| Crystal | Space group | System | observed | Method | Volume per atom [Å³ per atom] |
|---|---|---|---|---|---|
| NiAg2Cu4 | I4mm, no. 107 | external pressure of 12 GPa | - | vdW-DF-cx | 12.1 |
| trigonal Te | P3221 | - | volume = 33.77 Å³/atom (diffraction) | PBE+rVV10L | 33.4 |
| GaBP2 | R3m, no. 160 | uniaxial strain ε = +1% along [0001] | - | MACE-MPA-0 (machine-learned potential) | 15.9 |
| antimony trisulfide | C2/m, no. 12 | - | Sb2S3 (Pnma): volume = 24.16 Å³/atom (diffraction) | PBE+D3(BJ) | 23.8 |
| ordered ScGa0.5Al0.5O3 | R3, no. 146 | - | - | r2SCAN | 10.4 |
| hcp rhenium | - | biaxial ε_∥ = +1%, (11-20) plane | unstrained Re (P63/mmc): volume = 14.71 Å³/atom (diffraction) | EAM (force field) | 14.9 |
| w-boron nitride | - | - | BN (F-43m): volume = 5.91 Å³/atom (diffraction) | LDA | 5.8 |
| cubic SrF2 | Fm-3m | +1.2% biaxial strain in the (110) plane | unstrained SrF2 (Fm-3m): volume = 16.26 Å³/atom (diffraction) | MACE-MPA-0 (machine-learned potential) | 17.2 |
| TiTaWSi6 | P2, no. 3 | - | - | PBEsol | 13.8 |
| Ba2HfO4 | I4/mmm, no. 139 | - | - | PBE | 17.1 |
| MgRh2Al | Fm-3m, no. 225 | - | - | r2SCAN | 13.8 |
| 2H-silver cobalt oxide | P63/mmc, no. 194 | biaxial ε_∥ = +2.25%, (0001) plane | - | r2SCAN | 11.2 |